BaPdSi (P213): calculated and measured properties

Lattice constant a: calculated: DFT-r2SCAN 6.703 Å | lab: 6.662 Å; 6.666 Å (powder X-ray diffraction)